DFT results

| formula | space group | case | expt. | functional | remark | result |
|---|---|---|---|---|---|---|
| trigonal Na2HfF6 | No. 162 | - | - | r²SCAN | - | electron effective mass 0.58 electron masses |
| Au4AgSn3 | Pmm2 | - | - | r²SCAN+SOC | - | computed band gap 0.00 eV |
| MgNiAgIn | F-43m | - | - | HSE | - | elastic constant C44 57.58 GPa; Poisson's ratio (Hill average) 0.342 |
| rhombohedral double perovskite Ba2BiSbO6 | - | +1% (0001) biaxial strain | - | GGA-PBEsol | - | lowest optical phonon at the zone centre (negative if imaginary) 50.34 cm⁻¹; mean electronic relative permittivity 5.548; long-wavelength refractive index (mean over directions) 2.355; birefringence (extraordinary less ordinary index) -0.074 |
| cubic Ba2LuPO6 | No. 225 | biaxially strained by +1.6% in the (001) plane, cell otherwise fixed | - | PET-MAD-S 1.6 (machine-learned potential) | - | lowest optical phonon at the zone centre (negative if imaginary) 137.8 cm⁻¹ |
| Cs2FBr | R-3m | - | - | DFT-LDA | doubtful: it includes the strain energy of another functional's geometry | formation energy -2.38 eV per atom |
| tetragonal PdRh2Pt | No. 119 | - | - | HSE | doubtful: it includes the strain energy of another functional's geometry | formation energy 0.03 eV per atom |
| rhombohedral C9Si | No. 160 | - | - | PET-OMat-S (machine-learned potential) | - | lowest optical phonon at the zone centre (negative if imaginary) 227.1 cm⁻¹ |
| orthorhombic InGaV2As4 | No. 38 | - | - | r²SCAN | - | formation energy -0.24 eV per atom |
| monoclinic Sr2GeO4 | No. 11 | external pressure of 2 GPa | - | PET-OMAD-S+D3(BJ) (machine-learned potential) | - | volume 14.5 Å³ per atom |
| trigonal SnGe3Te4 | No. 156 | - | - | r²SCAN | doubtful: it includes the strain energy of another functional's geometry | energy of mixing from GeTe and SnTe in the P3m1 structure 6.618 meV/atom |
| trigonal K3NaMoWO8 | No. 156 | - | - | GGA-PBEsol | doubtful | hole mass (harmonic mean over directions) 4.302 m_e |
| CaNiSi2 | P63/mmc | - | - | GGA-PBEsol | - | bulk modulus 89 GPa |
| triclinic ZrTiV2O8 | No. 1 | - | - | MACE-MPA-0 (machine-learned potential) | - | volume 11.1 Å³ per atom |
| hexagonal Ti2NbAl3 | No. 187 | - | - | r²SCAN | - | volume 16.8 Å³ per atom |
| tetragonal Nb2VRh | No. 123 | - | - | GGA-PBEsol | - | phonon-limited resistivity at 300 K 44.9 μΩ cm |
| CuAu-type InCuS2 | - | - | InCuS2 (phase not stated): band gap = 1.45 eV (photocathode material) | CAM-B3LYP+SOC | - | computed band gap 3.90 eV |
| cubic Be3ZnTe4 | No. 215 | - | - | GGA-PBEsol | - | volume 23.5 Å³ per atom |
| monoclinic ZrMoS4 | No. 8 | - | - | GFN1-xTB (tight binding) | doubtful: it relaxed to a cell whose proportions differ from the given one's by over 8% | lowest optical phonon at the zone centre (negative if imaginary) 96.85 cm⁻¹ |
| rhombohedral CaPbSe2 | No. 166 | - | - | r²SCAN | - | volume 28.1 Å³ per atom |
| orthorhombic Mg3SSeTe | No. 44 | - | - | r²SCAN | - | lowest optical phonon at the zone centre (negative if imaginary) 62.01 cm⁻¹ |
| trigonal LaSc2NSe2 | No. 164 | - | - | r²SCAN | without LO-TO splitting | highest zone-center phonon 393 cm⁻¹ |
| tetragonal MgGeP2 | No. 115 | -1% uniaxial strain parallel to [100] | - | PBEsol on HSE06 bands + spin-orbit coupling | - | electron mobility at 300 K (mean over directions) 1057 cm²/(V s); electron mobility at 300 K (along the stress) 649.4 cm²/(V s); electron mobility at 300 K (across the stress, on average) 1261 cm²/(V s); hole mobility at 300 K (mean over directions) 74.07 cm²/(V s); hole mobility at 300 K (along the stress) 177.0 cm²/(V s); hole mobility at 300 K (across the stress, on average) 22.63 cm²/(V s) |
| tetragonal MgAg2GeSe4 | No. 82 | +0.8% uniaxial strain parallel to [100] | - | PET-MAD-S 1.6 (machine-learned potential) | - | lowest optical phonon at the zone centre (negative if imaginary) 22.28 cm⁻¹ |
| monoclinic InBiSb2Se2Te4 | No. 6 | - | - | BEEF-vdW | - | formation energy -0.23 eV per atom |
| tetragonal Ag2CdI4 | No. 121 | +1.2% (100) biaxial strain | - | r²SCAN | - | static dielectric constant 6.4 |
| rhombohedral Ag3AuSe2 | No. 155 | +2% strain along [11-20], no Poisson relaxation | unstrained Ag3AuSe2 (I4132): band gap = 0.9 eV (powder, diffuse reflectance) | r²SCAN-L | doubtful: the gap is so narrow that the bands may be crossed or inverted | computed smallest direct gap 0.570 eV |
| tetragonal AgAlSiS4 | No. 82 | - | - | DFT-LDA | - | lowest optical phonon at the zone centre (negative if imaginary) 70.63 cm⁻¹ |
| trigonal CaAu2Te2 | No. 164 | cell parameters taken from SrAu2Te2 | - | r²SCAN+D3(BJ) | - | mean distance to the nearest neighbour 2.820 Å; mean distance from the Ca site to its 12 nearest neighbours 3.333 Å |
| rhombohedral Na2PtI6 | No. 148 | - | - | rVV10 | - | hole mass (harmonic mean over directions) 0.540 m_e; shear modulus (Hill average) 8.10 GPa; Young's modulus (Hill average) 21.20 GPa; elastic constant C11 30.64 GPa; elastic constant C12 13.03 GPa |
| 27R-SiC | - | +3% strain along [1-100], no Poisson relaxation | unstrained SiC (3-layer polytype, F-43m): highest zone-centre phonon = 795 cm⁻¹ (Raman) | GGA-PBEsol | without LO-TO splitting | highest zone-center phonon 921 cm⁻¹ |
| cubic Sr2Sn | No. 225 | cell parameters taken from Sr2Ge | - | HSE | - | computed band gap 0.72 eV |